First-principles data

When tetragonal BiTiZn (I4/mmm) is calculated with r2SCAN+SOC, the formation energy is -0.17 eV per atom.

Experimentally, unstrained LuTaO4 (M'-type fergusonite, P2/a, P2/c) has an electronic permittivity of 4.18 (ceramic, 300 K, infrared reflectivity fit). We ran DFT (PBEsol) on M'-lutetium orthotantalate (P2/c) (biaxially strained by +2.4% in the (100) plane, cell otherwise fixed) and found that its lowest zone-center optical phonon frequency (negative if imaginary) is 61.93 1/cm, its ε$_∞$ (isotropic average) is 4.740 and its long-wavelength index of refraction (isotropic average) is 2.177.

We ran MS0 on orthorhombic CSiVW (Pmm2) and found that its volume is 12.4 Å³/atom.

We ran PBEsol+SOC on TaFeRu2 (P4/mmm) and found that its net magnetization is 0.44 μB per atom.